Simulation summary

Compound; Symmetry; System; Functional; Remark; Result; experimental value
ordered Mg0.75Zn0.25S; P3m1; -; DFT (PBEsol); -; computed minimum direct band gap 2.731 eV; -
Li5CrNi4O10; R-3m; -; PBE+U; -; maximum site-projected spin moment 2.930 Bohr magnetons; -
BiS6Sb3; -; sheet, uniaxially strained in-plane by +0.5%, normal to a shortest lattice vector; DFT (LDA); doubtful; CBM depth below vacuum 3.9 eV; -
Hf3MoSi4; Pm; -; DFT (PBE); -; magnetic moment 0.1 μB per atom; -
Cu3AsS4; Pmn21; -0.8% biaxial strain in the (001) plane; DFT (r2SCAN); -; V/N 18 Å3/atom; unstrained Cu3AsS4 (Pmn21): volume = 18.27 Å³/atom (diffraction)
AlAs2Ga2Sb; Cm; -; PET-OMat-S (machine-learned potential); -; "arithmetic mean of the Voigt and Reuss shear moduli 35.12 GPa; Hill Young's modulus E_H 87.04 GPa; VRH Poisson's ratio 0.239; Vickers hardness (empirical model) 5.303 GPa; longitudinal sound velocity v_l (polycrystalline) 4.659 km s⁻¹; polycrystalline transverse sound velocity 2.728 km s⁻¹"; -
Ge2LaPd2; I4/mmm; -1.5% [001] uniaxial strain; DFT (LDA); -; computed bandgap energy 0.0 eV; unstrained Ge2LaPd2 (I4/mmm): band gap = 0 eV (a metal, no gap)
CNSc; C2/m; lattice parameters set to ThCN values; DFT (LDA); -; mean density of states in a window of roughly ±0.2 eV centred on E_F 0.884 states/eV per atom; -
4H-germanium; -; -; PET-OMAD-S (machine-learned potential); without LO-TO splitting; ω_max(Γ) 284 cm⁻¹; Ge (Fd-3m): highest zone-centre phonon = 301 cm⁻¹ (Raman spectroscopy)
trigonal Se; P3221; -0.8% biaxial strain in the (0001) plane; PET-MAD-S 1.6+D3(BJ) (machine-learned potential); "doubtful: it relaxed to a cell whose proportions differ from the given one's by over 8%; without LO-TO splitting"; ω_max(Γ) 218 cm⁻¹; unstrained Se (trigonal, P3121): highest zone-centre phonon = 237 cm⁻¹ (A1 Raman)
Bi2NbO6; Pbca; -; DFT (LDA); -; mean density of states in a window of roughly ±0.4 eV centred on E_F 0.425 states/eV per atom; -
CaCo2O4; Fd-3m; -; HSE03; -; computed bandgap energy 3.9 eV; -
I6LiSbTl2; Fm-3m; -; PET-OMat-S (machine-learned potential); -; V/N 42 Å3/atom; -
alpha-sodium disulfide; -; -2% [1-100] uniaxial strain; DFT (PBE); -; "lattice parameter a 7.571 Å; c 5.396 Å; crystallographic density D_x 2.020 g/cm³; mean nearest-neighbour distance 2.518 Å; shortest Na–neighbor distance in the first coordination shell 2.838 Å; maximum first-shell bond length around sodium 2.962 Å"; "unstrained NaS (α, Na2O2 type, P-62m): density = 2.01 g/cm³; unstrained NaS (P-62m): a = 7.629, c = 5.394 Å (X-ray rotation and powder photographs)"
CGe2Si; R3m; -; HSEsol; -; computed bandgap energy 0.0 eV; -
Ge5Si; I-4m2; -; GFN1-xTB (tight binding); -; V/N 24 Å3/atom; -
N2TaZr; P-6; -; LAK; -; mean density of states in a window of roughly ±0.4 eV centred on E_F 0.360 states/eV per atom; -
C5Ta2Ti2V; R-3m; (0001)-plane biaxial strain: +1.5%, cell clamped out of plane; DFT (r2SCAN); -; ⟨σ_∥⟩ (tension positive) 10.33 GPa; -
Sn2GeSi3N8; C2; -; PET-OMat-S (machine-learned potential); -; V/N 12 Å3/atom; -
Ga3N8V3; P-6; -; PET-OMat-S (machine-learned potential); -; V/N 13 Å3/atom; -
Hf2N6TiZr3; P3m1; -; PET-OMAD-S (machine-learned potential); without LO-TO splitting; ω_max(Γ) 560 cm⁻¹; -
AlB3N4; Imm2; pressure: 2 GPa; PBE+D3(BJ); doubtful; directionally averaged hole effective mass (harmonic mean) 1.125 m_0; -
ZrTiSi2; Pmn21; -; r²SCAN+rVV10; -; mean density of states in a window of roughly ±0.2 eV centred on E_F 0.276 states/eV per atom; -
scandium aluminate; Cm; -; DFT (r2SCAN); doubtful: it includes the strain energy of another functional's geometry; formation energy per atom -3.5 eV atom⁻¹; -
lead scandium tantalate; Pmm2; lattice parameters set to Ba2ScTaO6 values; DFT (LDA); -; computed minimum direct band gap 2.384 eV; -
N5NbTi2Zr2; Immm; -; DFT (PBEsol); -; "lattice parameter a 3.100 Å; length of lattice vector b 4.408 Å; c 15.52 Å; crystallographic density D_x 6.909 g/cm³; mean nearest-neighbour distance 2.169 Å; shortest Ti–neighbor distance in the first coordination shell 2.148 Å"; -
zincblende aluminum arsenide; -; under biaxial strain of -1.5% in the (001) plane; DFT (PBE); without LO-TO splitting; ω_max(Γ) 354 cm⁻¹; unstrained AlAs (zinc blende, F-43m): highest zone-centre phonon = 363 cm⁻¹ (Raman)
MoP4TaW2; Cm; under biaxial strain of +1.6% in the (001) plane; PET-OMAD-S (machine-learned potential); -; "strain energy E_s 9.790 meV per atom; ⟨σ_∥⟩ (tension positive) 6.657 GPa"; -
molybdenum ditelluride; -; sheet; PW91; -; computed minimum direct band gap 1.064 eV; -
MgNb2O5; Cmcm; -; DFT (PBEsol); -; mean density of states in a window of roughly ±0.4 eV centred on E_F 0.354 states/eV per atom; -
ordered WS1.5Se0.5; -; sheet, uniaxially strained in-plane by -0.5%, normal to a shortest lattice vector; DFT (PBEsol); -; computed bandgap energy 1.9 eV; -
rutile-type calcium chloride; -; -; HSE06@PBE; -; computed bandgap energy 6.9 eV; CaCl2 (Pnnm): band gap = 10.5 eV (single crystal, XPS and quantum yield)